DFT results

r²SCAN gives the (11-20) facet of AgBa2Si in R3m, no. 160 (4.6 Å slab) an average nearest-neighbour interatomic distance of 2.900 angstrom, a film thickness measured between the outermost atomic centers of 2.417 angstrom and a shortest interatomic distance d_min of 2.530 angstrom. HSE06 predicts that the (10-10) facet of delafossite silver aluminate in R-3m, no. 166 (5.0 Å slab) has a calculated bandgap energy of 0.00 eV. Measurements on bulk AgAlO2 (R-3m) find an optical gap of 3.6 eV (powder, diffuse reflectance). r2SCAN+rVV10 gives the (010) facet of BiGaNi2Hf2 in I-42d, no. 122 (8.5 Å slab) a surface energy per unit area of 2.08 J/m². mTASK predicts that a Vac_I^{0} center (4-fold site) in O2I in P21/c, no. 14 (supercell of 24 atoms) has a net spin magnetic moment per cell of 1.001 μB and a maximum local spin moment of 0.343 μB. WC gives Se substituting for Cl in Rb2TiCl4Br2 in I4/mmm (1 in 16) a net spin magnetic moment per cell of 1 μB and a maximum local spin moment of 0.684 μB. HISS gives a Cu_Ti center in titanium trisulfide in P21/m, no. 11 (on 1 of 8 sublattice sites) (remark: doubtful) a calculated max. energy gap near E_F of 0.390 eV and a net spin magnetic moment per cell of 1 μB. In experiments on TiS3 (P21/m), the optical gap is 1.07 eV (at an unstated temperature, from the photocurrent's spectrum, on interconnected ribbons). r²SCAN predicts that the (110) facet of GaCoRhMn in F-43m, no. 216 (4.1 Å slab) has a calculated bandgap energy of 0.00 eV. HSE06 gives a two-dimensional crystal of WSTe (remark: doubtful) a VBM depth below vacuum of 6.15 eV. r2SCAN+SOC predicts that a Hg_Zn center in ZnMg4Sr5 in P4/mmm, no. 123 (on 1 of 4 sublattice sites) (remark: doubtful: it includes the strain energy of another functional's geometry) has a substitution energy of -1.02 eV. LDA predicts that an Au_Pt center in BiInPt2Ti2 in Fdd2, no. 43 (on 1 of 8 sublattice sites) (remark: doubtful: the moment doesn't fit the electron count, so bands are partly filled on this k-mesh) has a net spin magnetic moment per cell of 0.503 μB and a maximum local spin moment of 0.184 μB. r²SCAN predicts that a Vac_Sr^{0} center (site 2 of 2) in Sr3BaS4 in P4/mmm, no. 123 (32-atom supercell, elemental reference states) has a defect formation energy of 8.02 eV. PBEsol gives an Ir_Co center in CoRu3Y2Si4 in P-4m2, no. 115 (on 1 of 4 sublattice sites) a DOS within ~0.4 eV of E_F of 0.489 states/eV per atom. WC gives the (110) facet of Al3Cu2CoZrHf2 in Amm2, no. 38 (5.6 Å slab) an E_vac − E_F of 3.58 eV. SevenNet-l3i5 (machine-learned potential) gives a Sn_Ge^{0} center (site 1 of 2) in Sn3Ge2Si3 in Pmm2, no. 25 (32-atom supercell, elemental reference states) a defect formation energy of 0.13 eV. HISS gives a neutral O vacancy in a sheet of CuAsO2 (32-atom cell) (remark: doubtful) a VBM depth below vacuum of 5.36 eV. PBEsol gives ZnMg2BN3 in P63/mmc, no. 194 a C13 of 58.61 GPa, a C33 of 248.7 GPa, a C44 of 22.31 GPa and a Poisson's ratio (Voigt–Reuss–Hill average) of 0.346.